AuAgAl4 [Cccm, orthorhombic] by PET-OMat-S (machine-learned potential) => arithmetic mean of the Voigt and Reuss shear moduli 20.33 GPa, Hill-averaged Young's modulus 56.60 GPa
zinc blende indium monoantimonide [F-43m, cubic] by PET-OMAD-S (machine-learned potential) => arithmetic mean of the Voigt and Reuss shear moduli 23.45 GPa, Hill-averaged Young's modulus 60.60 GPa, elastic modulus C11 69.50 GPa, elastic modulus C12 38.18 GPa, elastic modulus C44 30.73 GPa, VRH Poisson's ratio 0.292; vs measured: shear modulus 22.1 GPa (isotropic average of measured elastic constants), Young's modulus 61.9 GPa (zincblende, isotropic polycrystal average), C11 66.7 GPa (300 K), C12 36.45 GPa (zincblende), C44 30.2 GPa (ZnS type, single crystal, adiabatic), Poisson's ratio 0.298 (isotropic average of measured elastic constants)